With GGA-PBEsol, we obtain for Sb incorporated on the Pb sublattice (SbPb) (4-fold site) in Pb3ZrTi2O9 (Pm) (sublattice concentration 1/6) a ΔE_sub of 1.2 eV.
Calculations on ZrRuP (P31m) with GGA-PBE yield an average DOS within approximately ±0.4 eV of the Fermi level of 0.532 states/eV per atom.
With GGA-PBE, we obtain for a neutral Si monovacancy (VSi) (next to 3 Ge and 1 Si) in GeSi3 (P3m1) (biaxially strained by -1.5% in the (0001) plane, cell of 36 atoms) an avg. 1NN radial relaxation around the defect (+ outward, − inward) of -0.246 Å and a maximum change in position of a host atom of 0.296 Å.
With GGA-PBE, we obtain for ε-Ti2N (100) (4.9-Å-thick slab) (remark: doubtful: it includes the strain energy of another functional's geometry) an E_surf of 2.6 J m-2.
Calculations on a sheet of Bi2InSbTe6 (Pm) (2 layers) with HSE06 hybrid DFT (remark: doubtful) yield an electron affinity (EA) of 5.0 eV.
Calculations on chalcopyrite CuInSe2 with r2SCAN+rVV10 yield a bulk modulus K of 65 GPa. When it is measured, the bulk modulus is 48 GPa (chalcopyrite).
Calculations on CoPd2Ni (Pmmm) with GGA-PBEsol yield a magnetic moment per atom of 0.8 μB/atom.
With GGA-PBE, we obtain for a neutral In vacancy in wurtzite InP (P63mc) (36-atom cell) (remark: doubtful: the moment doesn't fit the electron count, so bands are partly filled on this k-mesh) a total spin moment ms of the cell of 1.498 Bohr magnetons and a maximum atom-resolved spin moment of 0.240 Bohr magnetons.
With PBE+U, we obtain for a neutral Sr vacancy in cubic SrTiO3 (Pm-3m) (40-atom cell) a theoretical widest band gap in the vicinity of the Fermi level of 2.572 eV and a theoretical highest occupied to lowest unoccupied eigenvalue gap of 0.000 eV. Experiment gives undoped SrTiO3 (Pm-3m) a band gap of 3.2 eV (powder, photoelectrochemical photocurrent spectrum).
Calculations on α-cristobalite-like CO2 (001) (P41212) (4.2-Å-thick slab) with GGA-PBE yield a theoretical bandgap of 5.2 eV.
Calculations on Au2AgSn (Fm-3m) with optB88-vdW yield an average DOS within approximately ±0.4 eV of the Fermi level of 0.230 states/eV per atom.
Calculations on B1 AlAs with vdW-DF-cx yield a theoretical bandgap of 0.0 eV. In the lab, AlAs (F-43m) shows a band gap of 2.16 eV.
With r2SCAN+D3(BJ), we obtain for a sheet of YCl3 (C2/m) (1 layer) a directional harmonic mean hole mass ⟨1/mh*⟩⁻¹ of 2.942 m₀.
With MS2, we obtain for a (001)-cut slab of ZrC (roughly 9 Å in thickness, outermost Zr sites occupied by Ti) a work function Φ of 4.7 eV.
Calculations on Li2GeO3 (Cmc21) with r2SCAN meta-GGA (remark: doubtful: it includes the strain energy of another functional's geometry) yield an E_form of -2.1 eV per atom.
Calculations on Cu incorporated on the Zn sublattice (CuZn) in a sheet of ZnIn2S4 (in-plane biaxial strain ε = +1.2%, substitution fraction 1/4) with PBE+D3 (remark: doubtful: the moment doesn't fit the electron count, so bands are partly filled on this k-mesh) yield a total spin moment ms of the cell of 0.777 Bohr magnetons and a maximum atom-resolved spin moment of 0.241 Bohr magnetons.
Calculations on ZnSiN2 (P3m1) with optB88-vdW yield an electron effective mass of 0.25 m₀.
Calculations on the (11-20) surface of InGaSb2 (P3m1) (4.5 Å film) with SevenNet-0 (machine-learned potential) yield an E_surf of 0.3 J m-2.
Calculations on the (100) surface of InGa2Bi3 (I-4m2) (7.0 Å film) with GGA-PBE yield a work function Φ of 4.2 eV.
With rev-vdW-DF2, we obtain for a sheet of BaPbSn2F8 (C2/m) (2 layers) an ionization energy of 6.1 eV.
With GGA-PBEsol, we obtain for Mn2ZnAl (110) (P4/mmm) (3.8-Å-thick slab) an average DOS within approximately ±0.2 eV of the Fermi level of 1.071 states/eV per atom, a spin polarisation in the vicinity of the Fermi level of -50.96 % and a maximum atom-resolved spin moment of 3.147 Bohr magnetons.
Calculations on WMoS2Te2 (Cm) with SCAN (remark: doubtful: it includes the strain energy of another functional's geometry) yield an E_form of -0.5 eV per atom.
Calculations on LaPdCu4 (R3m) with GGA-PBEsol yield a unit-cell edge length a of 4.966 Å and a cell parameter along the c axis of 13.11 Å.
With SCAN, we obtain for Zr incorporated on the Al sublattice (ZrAl) in In3AlO6 (R3) (sublattice concentration 1/4) (remark: doubtful: it includes the strain energy of another functional's geometry) a ΔE_sub of -0.3 eV.
With WC, we obtain for Ga3PAsSb (P3m1) (remark: doubtful: it includes the strain energy of another functional's geometry) an E_form of -0.2 eV per atom.
Calculations on WGeSi (Cmcm) with r2SCAN meta-GGA yield an average DOS within approximately ±0.2 eV of the Fermi level of 0.116 states/eV per atom.
With DFT-LDA, we obtain for wurtzite GaP a unit-cell edge length a of 3.801 Å, a cell parameter along the c axis of 6.271 Å, a density of 4.262 g/cm3, an avg. NN distance rNN of 2.333 Å and a minimum atomic pair distance r_min of 2.333 Å. Experimentally, GaP (P63mc) has a = 3.842, c = 6.335 Å (nanostructure, synchrotron X-ray diffraction). Experimentally, GaP (zincblende, F-43m) has a density of 4.13 g/cm³ (300 K).
With GGA-PBEsol, we obtain for a neutral Se monovacancy (VSe) in Pb4S3Se (R-3m) (32-atom host supercell) (remark: doubtful) a total spin moment ms of the cell of 0.218 Bohr magnetons and a maximum atom-resolved spin moment of 0.015 Bohr magnetons.
With GGA-PBE, we obtain for SnSi5Ge6 (Pm) an E_form of 0.1 eV per atom.
With GGA-PBE, we obtain for a neutral As antisite on the P site (AsP) (next to 2 Al and 2 In) in In5AlP2As4 (Pm) (24-atom host supercell) an avg. 1NN radial relaxation around the defect (+ outward, − inward) of 0.058 Å and a maximum change in position of a host atom of 0.065 Å.
Calculations on a neutral Mg interstitial in MgS (P63mc) (64-atom cell, S-rich) with r2SCAN meta-GGA yield a defect formation enthalpy ΔHf of 7.1 eV.
Calculations on TiPdSi2 (010) (P21/m) (5.3-Å-thick slab) with BLYP yield a theoretical bandgap of 0.0 eV.